Calculated properties

Y2ZnAl (110) surface (P4/mmm, no. 123), 7.5 Å film by SevenNet-l3i5 (machine-learned potential) => surface energy 0.8 J/m²
ZrGeO4 (I41/a), Zn substituting for Zr, 1 in 8 by DFT-r2SCAN => substitution energy 11.7 eV
Y3AgAl3Ge2 (P-62m, no. 189) by DFT-r2SCAN => formation energy -0.7 eV per atom
ZrTi4Pt (Cmmm, no. 65) by DFT-PBEsol => volume 17 Å³ per atom
HfPdAu2 (Pmmn, no. 59), neutral gold monovacancy (V_Au), 32-atom cell by DFT-PBEsol => density of states within about 0.4 eV of the Fermi level 0.414 states/eV per atom
RbIrPoO6 (11-20) surface (P312, no. 149), 5.5 Å film by DFT-r2SCAN (remark: doubtful) => mean distance to the nearest neighbour 1.945 Å, distance between the film's outermost nuclei 4.384 Å, shortest distance between two atoms 1.728 Å
Ca2Au2Zn (100) surface (P4/mbm, no. 127), 11.0 Å film by sX-LDA (remark: doubtful: it includes the strain energy of another functional's geometry) => surface energy 0.8 J/m²
CdZn7SeTe7 (P1), neutral Zn vacancy (site 1 of 7), 32-atom cell by DFT-PBEsol => theoretical widest gap near the Fermi level 0.862 eV, theoretical gap between filled and empty levels 0.000 eV
IrAsTe (Pmn21, no. 31), neutral arsenic monovacancy (V_As), 24-atom cell, from the pure elements by optB88-vdW (remark: doubtful: it includes the strain energy of another functional's geometry) => formation energy 3.2 eV
La2NiPtO6 (C2/m, no. 12), neutral hydrogen interstitial (H_i), 30-atom cell, from the pure elements by DFT-r2SCAN (remark: not the ground state) => formation energy 1.2 eV
Al3B2As5 (Cm, no. 8), neutral boron monovacancy (V_B), 30-atom cell, from the pure elements by PET-OMat-S (machine-learned potential) => formation energy 1.3 eV
TiGeN2O (Cc), (010) surface, 12.0 Å film by DFT-PBEsol => electron affinity 3.3 eV
tetragonal scheelite bismuth vanadium tetraoxide, germanium atom occupying a vanadium lattice site (Ge_V), 1 in 4 by DFT-r2SCAN => theoretical widest gap near the Fermi level 2.230 eV, theoretical gap between filled and empty levels 0.000 eV
MoAl12 (Im-3) by DFT-r2SCAN => lattice constant a 7.535 Å; vs expt.: a = 7.573 Å (powder diffraction)
GeSi4C4Sn (Cm, no. 8), aluminum atom occupying a germanium lattice site (Al_Ge), 1 in 5 by DFT-HSE06 => density of states within about 0.4 eV of the Fermi level 0.074 states/eV per atom
In3GaTe4, 2D sheet by DFT-r2SCAN => mean distance to the nearest neighbour 2.736 Å, height between the outermost atoms 5.532 Å, lattice constant a 4.271 Å, lattice constant b 7.405 Å, mean distance from Te to its 3 nearest neighbours 2.813 Å
UAu2 (10-10) surface (P6/mmm, no. 191), 12.4 Å film by rVV10 (remark: not the ground state) => work function 4.9 eV
CuAu-type copper indium disulfide, molybdenum atom occupying an indium lattice site (Mo_In), 1 in 8 by r2SCAN+D3(BJ)-ATM (remark: doubtful: it includes the strain energy of another functional's geometry) => substitution energy 1.7 eV
Sc9Bi3CN2 (P-3m1) by PET-OMat-S (machine-learned potential) => bulk modulus 93 GPa
Ti2Mo2SeTe7 (P3m1, no. 156), phosphorus atom occupying a tellurium lattice site (P_Te) (site 2 of 7), 1 in 21 by HISS => density of states within about 0.4 eV of the Fermi level 0.154 states/eV per atom
CsK4H5 (C2/m, no. 12) by DFT-r2SCAN => theoretical band gap 3.3 eV
Na2TaNbO6 (R3) by MACE-MPA-0 (machine-learned potential) => formation energy -2.7 eV per atom
PtCu3 (R-3m, no. 166) by MACE-MPA-0 (machine-learned potential) => formation energy -0.1 eV per atom; vs expt.: PtCu3 (Pm-3m): formation enthalpy -43.2 kJ/mol
Pd5AuInSb (Amm2, no. 38) by DFT-PBEsol => density of states within about 0.4 eV of the Fermi level 0.426 states/eV per atom, highest zone-centre vibration of the computed cell 194.6 cm⁻¹, energy of mixing from Pd6InSb and Au6InSb in the P-6m2 structure -15.95 meV/atom